Sr2ZnN2 (space group I4/mmm), +1% biaxial strain in the (100) plane by HSE06@PBE → calculated lowest direct band-gap energy E_dir 1.662 eV
beta-CuGaO2 by hybrid DFT (HSE06) → calculated lowest direct band-gap energy E_dir 1.306 eV [experiment: optical gap 1.47 eV (at an unstated temperature, by diffuse reflectance, on a powder)]
In2AlAs2Sb (space group Imm2, No. 44) by DFT (r2SCAN) → calculated lowest direct band-gap energy E_dir 0.451 eV
SnGeS2Se2 (space group P3m1) by HSE03 → calculated lowest direct band-gap energy E_dir 1.042 eV
1T-SnSe2 (space group P-3m1, No. 164), -0.75% [0001] uniaxial strain by LDA (VWN) → calculated lowest direct band-gap energy E_dir 0.554 eV [experiment: unstrained SnSe2 (CdI2 type, P-3m1): smallest direct gap 1.97 eV (single crystal, 77 K, allowed direct transitions, optical absorption edge)]
tetragonal Zn3P2 by HSE06@PBE → calculated lowest direct band-gap energy E_dir 1.018 eV [experiment: band gap 1.5 eV (300 K, direct)]
W2MoSi6 (space group C222) by hybrid DFT (HSE06) → calculated lowest direct band-gap energy E_dir 0.997 eV
CrSi2 (space group P6422) by GW (G0W0@PBE) → calculated lowest direct band-gap energy E_dir 0.700 eV [experiment: smallest direct gap 0.67 eV (optical absorption)]
SrFCl (space group P6_3/mmc, No. 194) by DFT (PBE) → calculated lowest direct band-gap energy E_dir 5.618 eV
AlPS4 (space group P-42c, No. 112), biaxially strained by +2.4% in the (001) plane by hybrid DFT (HSE06) → calculated lowest direct band-gap energy E_dir 3.882 eV
2H-Si0.5Ge0.5, -1% [1-100] uniaxial strain by DFT (LDA) → calculated lowest direct band-gap energy E_dir 0.596 eV
ordered SnGe0.5Si1.5N4 (space group Pm, No. 6), +1% biaxial strain in (001), no Poisson relaxation by HSE06@PBE → calculated lowest direct band-gap energy E_dir 3.323 eV